Mg3Hf2Ta2S8 (space group P2/m)
functional: DFT (PBEsol)
total magnetic moment per atom: 0.00 Bohr magnetons per atom

UCuPO (space group P4/nmm)
functional: r2SCAN meta-GGA
maximum local magnetic moment: 1.77 Bohr magnetons
magnetisation μ_0M: 0.00 T
measured: ordered moment = 2.42 μB (for U, 2 K, neutron powder diffraction)

P8S19 (space group P1)
functional: r²SCAN+D4
total magnetic moment per atom: 0.00 Bohr magnetons per atom

CsCuH2 (space group Fd-3m)
functional: r2SCAN meta-GGA
total magnetic moment per atom: 0.00 Bohr magnetons per atom